Crystal	Symmetry	System	Method	Remark	Result	experimental value
Sr$_{2}$TiSnO$_{6}$	#123	-	GGA-PBE	-	effective mass of electrons 0.66 m_e	-
Cd$_{3}$SeTe$_{2}$	#119	-1.6% (001) biaxial strain	PBE0@PBE	doubtful: the k-mesh, or the interpolation on it, may be too coarse	calculated minimum direct band gap 1.971 eV	-
CdMnSe$_{2}$	#8	-1.6% (010) biaxial strain	GGA-PBEsol	-	total magnetic moment per atom 0.00 μB/atom	-
HfNi$_{4}$Sn	#216	-	PET-OMat-S (machine-learned potential)	-	atomic volume 13.7 Å^3/atom	-
Laves phase KBi$_{2}$	-	+1.2% (001) biaxial strain	GGA-PBEsol	doubtful: the k-mesh, or the interpolation on it, may be too coarse	E$_{strained}$ − E$_{unstrained}$ -0.136 meV atom⁻¹; mean in-plane stress (negative in compression) 0.110 GPa	-
Li$_{13}$Al$_{5}$	#164	-	r2SCAN+SOC	-	near-Fermi-level density of states (DOS, window half-width ≈ 0.4 eV) 0.343 states/eV per atom	-
PtPdGe$_{2}$	#11	uniaxial [010] strain of +1.5%	GGA-PBEsol	-	atomic volume 16.1 Å^3/atom	-
RhAgCd$_{4}$	#139	-	GGA-PBEsol	-	calculated band-gap energy 0.00 eV	-
face-centered cubic Pt	-	-	GGA-PBEsol	-	single-crystal elastic constant C44 76.95 GPa; Poisson's ratio (Hill) 0.395; longitudinal acoustic velocity (polycrystalline average) 4.199 km s⁻¹; transverse sound velocity v$_{t}$ of the polycrystalline aggregate 1.752 km s⁻¹; elastic Debye temperature θ$_{D}$ 239.4 K	C44 76.5 GPa (single crystal, 300 K), Poisson's ratio 0.38 (fcc), longitudinal speed of sound 3.96 km/s (polycrystal, 293 K), transverse speed of sound 1.681 km/s (polycrystal, 293 K), Debye temperature 226 K (from elastic constants, from elastic moduli)
Zr$_{2}$Nb$_{2}$WRe	#12	-	SevenNet-l3i5 (machine-learned potential)	-	atomic volume 19.3 Å^3/atom	-
4H-SiC	-	-1% (10$\bar{1}$0) biaxial strain	Vashishta (force field)	-	atomic volume 10.2 Å^3/atom	unstrained SiC (R3m): volume 10.35 Å³/atom (diffraction)
MgPbO$_{2}$	#38	under biaxial strain of -1.5% in the (010) plane, other dimensions fixed	GGA-PBEsol	-	average nearest-neighbor distance 2.134 Å; shortest O–neighbor distance in the first coordination shell 1.992 Å; longest O–neighbour distance in the first coordination sphere 2.177 Å	-
ordered Sn$_{0.25}$Ge$_{0.25}$Si$_{0.5}$O$_{2}$	#143	+2.4% (0001) biaxial strain	PBE+D3	-	calculated band-gap energy 3.19 eV	-
AgFeCrF$_{6}$	#102	-	r²SCAN	-	largest local magnetic moment (spin contribution) 3.710 Bohr magnetons	-
Ge$_{3}$N$_{4}$	#159	uniaxial [0001] strain of -1%	GGA-PBE	-	E$_{strained}$ − E$_{unstrained}$ 1.128 meV atom⁻¹; uniaxial stress (+ tensile, − compressive) -2.703 GPa	-
ordered W$_{0.5}$Mo$_{0.5}$N	#187	-	optB88-vdW	-	near-Fermi-level density of states (DOS, window half-width ≈ 0.4 eV) 0.401 states/eV per atom	-
Fe$_{4}$Ta$_{2}$O$_{9}$	#165	+1.5% (0001) biaxial strain	MACE-MPA-0 (machine-learned potential)	-	E$_{strained}$ − E$_{unstrained}$ 3.904 meV atom⁻¹; mean in-plane stress (negative in compression) 3.504 GPa	-
rock-salt RbI	#225	-	GGA-PBEsol	-	static relative permittivity 5.3	static permittivity 4.91 (NaCl type)
Fe$_{3}$Co$_{4}$Ni$_{5}$	#10	-	DFT-LDA	-	near-Fermi-level density of states (DOS, window half-width ≈ 0.4 eV) 1.003 states/eV per atom; DOS spin polarization near E$_{F}$ -30.99 %; largest local magnetic moment (spin contribution) 2.646 Bohr magnetons	-
GeSi3O8	P2/m	-2% biaxial strain in the (010) plane	GGA-PBEsol	-	hole effective mass m$_{h}$* harmonically averaged over directions 1.169 m_e; E$_{strained}$ − E$_{unstrained}$ 10.62 meV atom⁻¹; mean in-plane stress (negative in compression) -10.80 GPa	-
HfTaO$_{4}$	#14	-	TPSS	doubtful	near-Fermi-level density of states (DOS, window half-width ≈ 0.4 eV) 0.464 states/eV per atom	-
TiMo$_{3}$N$_{4}$	#187	-	revPBE	-	calculated band-gap energy 0.00 eV	-
ordered Ga$_{0.5}$Al$_{0.5}$As	#156	-	HSE06@PBE	-	calculated band-gap energy 1.28 eV	-
Ga2AlSb3	I-4m2	-3% biaxial strain in the (001) plane	MACE-MPA-0 (machine-learned potential)	-	lowest optical phonon frequency at Γ (imaginary shown as negative) 54.10 1/cm	-